At the DFT-PBE level, CsCl-type RhGa shows a cell volume per atom of 14.0 Å³/atom. Experimentally, it has a volume of 13.55 Å³/atom (diffraction).
According to r²SCAN+rVV10, Ca$_2$CrOsO$_6$ in R-3, no. 148 has a cell volume per atom of 11.1 Å³/atom.
At the DFT-r2SCAN level, Na$_2$PtBi in P6$_3$/mmc, no. 194 shows a cell volume per atom of 25.2 Å³/atom.
At the DFT-r2SCAN level, Nb$_3$C$_2$N in P6$_3$/mcm, no. 193 shows a cell volume per atom of 11.0 Å³/atom.
At the r²SCAN+rVV10 level, ordered Cs$_{0.5}$Rb$_{0.5}$Cl in Fm-3m, no. 225 shows a cell volume per atom of 31.9 Å³/atom.
At the DFT-r2SCAN level, ordered YMg$_{0.5}$Cd$_{0.5}$ in Fm-3m, no. 225 shows a cell volume per atom of 26.8 Å³/atom.
According to DFT-PBE, Hf2FeCoAs2 in I-42d has a cell volume per atom of 16.6 Å³/atom.
At the r²SCAN+rVV10 level, GdBi3O6 in P2/c shows a cell volume per atom of 17.2 Å³/atom.
At the DFT-r2SCAN level, LiRhPdAs in P4/nmm shows a cell volume per atom of 13.4 Å³/atom.
According to r²SCAN+rVV10, Cu3PtTe2I3 in P-3m1 has a cell volume per atom of 26.5 Å³/atom.
According to r²SCAN+rVV10, Sb2S3 in C2 has a cell volume per atom of 26.0 Å³/atom. Measurements on Sb2S3 (Pnma) find a volume of 24.41 Å³/atom (diffraction).
According to DFT-r2SCAN, BePO2F3 in I212121 has a cell volume per atom of 16.4 Å³/atom.
According to DFT-r2SCAN, CuPt$_5$O$_8$ in P-4m2, no. 115 has a cell volume per atom of 12.2 Å³/atom.
At the DFT-r2SCAN level, InAlO$_3$ in R3m, no. 160 shows a cell volume per atom of 10.9 Å³/atom.
At the DFT-r2SCAN level, SrOsB in P4/mmm, no. 123 shows a cell volume per atom of 20.9 Å³/atom.
At the DFT-r2SCAN level, K$_2$Be$_5$H$_{12}$ in C2, no. 5 shows a cell volume per atom of 10.6 Å³/atom.
At the r²SCAN+rVV10 level, CsFe$_2$Te$_3$ in Cmcm, no. 63 shows a cell volume per atom of 32.7 Å³/atom.
According to DFT-r2SCAN, Zr2CoSb2 in Pn-3m has a cell volume per atom of 21.7 Å³/atom.
At the DFT-PBE level, NdTa3S6 in R32 shows a cell volume per atom of 20.8 Å³/atom.
At the DFT-r2SCAN level, CoIr3Be3 in R-3 shows a cell volume per atom of 10.9 Å³/atom.
According to DFT-PBE, BaPtSn$_3$ in I4mm, no. 107 has a cell volume per atom of 27.8 Å³/atom.
At the DFT-HSE06 level, perovskite RbPdF$_3$ shows a cell volume per atom of 16.2 Å³/atom.
At the r²SCAN+rVV10 level, Cs2TlScBr6 in Fm-3m shows a cell volume per atom of 37.8 Å³/atom.
At the DFT-r2SCAN level, Be$_{16}$C$_3$N$_7$ in R-3m, no. 166 shows a cell volume per atom of 6.9 Å³/atom.